{"compound": "ZnNa2Ge2Se6", "space_group": "I4/mcm", "method": "BLYP", "calculated E_gap [eV]": 1.39, "experiment": "ZnNa2Ge2Se6 (tetragonal): band gap 2.36 eV"}
{"compound": "B2 AuCs", "system": "geometry: r2SCAN", "method": "HSE06 with spin-orbit coupling", "calculated E_gap [eV]": 1.14, "experiment": "optical gap 2.5 eV (strong excitonic absorption threshold, weaker absorption at lower energies, optical absorption)"}
{"compound": "o-SiP", "system": "using the r2SCAN-rVV10 relaxed structure", "method": "QSGW", "calculated E_gap [eV]": 2.31, "experiment": "band gap 1.71 eV"}
{"compound": "Pb4V2O4(Se2O5)(SeO3)4", "space_group": "Fdd2", "method": "rVV10", "calculated E_gap [eV]": 2.15}
{"compound": "rock-salt MgS", "space_group": "Fm-3m", "method": "revPBE", "calculated E_gap [eV]": 2.84}
{"compound": "orthorhombic perovskite GaLaO3", "system": "geometry: r2SCAN", "method": "DD-r²SCANH with spin-orbit coupling", "calculated E_gap [eV]": 6.36, "experiment": "band gap 4.4 eV (orthorhombic perovskite)"}
{"compound": "orthorhombic FeYO3", "space_group": "Pnma", "system": "r2SCAN+U relaxed structure", "method": "HSE06", "calculated E_gap [eV]": 3.64, "experiment": "band gap 2.6 eV"}
{"compound": "spinel Sn3N4", "system": "geometry: r2SCAN", "method": "CAM-B3LYP", "calculated E_gap [eV]": 4.44, "experiment": "band gap 1.55 eV (γ, spinel)"}
{"compound": "NbCsB2O6", "space_group": "Pmn21", "system": "geometry: r2SCAN", "method": "G0W0 from PBE", "calculated E_gap [eV]": 5.65}
{"compound": "InSb2S4Cl", "space_group": "C2/m", "method": "PBE0", "calculated E_gap [eV]": 2.92, "experiment": "band gap 1.8 eV (UV-vis diffuse reflectance)"}
{"compound": "PdTe2", "space_group": "P-3m1", "system": "on the r2SCAN+rVV10 structure", "method": "LAK", "calculated E_gap [eV]": 0.00, "experiment": "band gap 0 eV (C6, a metal, no gap)"}
{"compound": "ZnBaOS", "space_group": "Cmcm", "method": "HSE06", "calculated E_gap [eV]": 3.42, "experiment": "band gap 3.9 eV (powder, diffuse reflectance)"}
{"compound": "Nd3Ga3Ge2O10S3", "space_group": "P-62c", "method": "r²SCANh", "remark": "4f levels left out", "calculated E_gap [eV]": 4.57}
{"compound": "hemimorphite (Zn4Si2O7(OH)2·H2O)", "method": "BEEF-vdW", "calculated E_gap [eV]": 3.33}
{"compound": "La2ZrS5 (lanthanum zirconium sulfide)", "space_group": "Pnma", "system": "geometry: r2SCAN", "method": "HISS", "calculated E_gap [eV]": 2.23}
{"compound": "galena (PbS)", "space_group": "Fm-3m", "system": "on the r2SCAN+rVV10 structure", "method": "evGW0", "calculated E_gap [eV]": 0.95, "experiment": "band gap 0.41 eV (bulk)"}
{"compound": "zircon-type VHoO4", "method": "B3LYP", "remark": "4f levels left out", "calculated E_gap [eV]": 4.78, "experiment": "band gap 3.79 eV (optical absorption)"}
{"compound": "diamond-cubic Ge", "space_group": "Fd-3m", "method": "revPBE+D3", "calculated E_gap [eV]": 0.00}
{"compound": "In2Li2GeSe6", "space_group": "Cc", "system": "using the r2SCAN-rVV10 relaxed structure", "method": "G0W0 from PBE", "calculated E_gap [eV]": 2.48, "experiment": "band gap 2.3 eV"}
{"compound": "Cs2Hg6S7 (cesium mercury sulfide)", "space_group": "P42nm", "method": "PBE", "calculated E_gap [eV]": 0.60, "experiment": "band gap 1.65 eV"}
{"compound": "Cd4As2Br3", "space_group": "Pa-3", "system": "on the r2SCAN+rVV10 structure", "method": "HSE06", "calculated E_gap [eV]": 1.88}
{"compound": "half-Heusler CoHfSb", "method": "PBE0", "calculated E_gap [eV]": 2.16}
{"compound": "alpha-InCl", "space_group": "P213", "system": "using the r2SCAN-rVV10 relaxed structure", "method": "LC-ωPBE", "calculated E_gap [eV]": 6.77}
{"compound": "tetragonal scheelite VBiO4", "method": "BLYP", "calculated E_gap [eV]": 2.26}
{"compound": "NbBr5 (niobium bromide)", "space_group": "P-1", "system": "using the r2SCAN-rVV10 relaxed structure", "method": "PBE0", "calculated E_gap [eV]": 3.12, "experiment": "NbBr5 (phase not stated): band gap 2.0 eV"}
{"compound": "RuIn3", "space_group": "P42/mnm", "method": "PBE+D3", "calculated E_gap [eV]": 0.20}
{"compound": "spinel CdCr2Se4", "space_group": "Fd-3m", "method": "r²SCAN+D3", "remark": "D3 may have made this false", "calculated E_gap [eV]": 0.92, "experiment": "band gap 1.16 eV (20 K)"}
{"compound": "Bi2Ge3O9", "space_group": "P63/m", "method": "r²SCANh", "calculated E_gap [eV]": 4.56}
{"compound": "demicheleite-(Cl) (BiSCl)", "space_group": "Pnma", "system": "on the r2SCAN+rVV10 structure", "method": "DD-r²SCANH with spin-orbit coupling", "calculated E_gap [eV]": 2.21, "experiment": "band gap 1.89 eV (experimental value quoted from Springer Materials)"}
{"compound": "Cs2In2Te6O16", "space_group": "P-1", "system": "geometry: r2SCAN", "method": "G0W0 from r²SCAN", "calculated E_gap [eV]": 5.24}
{"compound": "pyrite-type OsTe2", "system": "geometry: r2SCAN", "method": "HSE06", "calculated E_gap [eV]": 0.49}
{"compound": "scheelite SrWO4", "space_group": "I41/a", "system": "on the r2SCAN structure", "method": "DD-r²SCANH with spin-orbit coupling", "calculated E_gap [eV]": 7.55}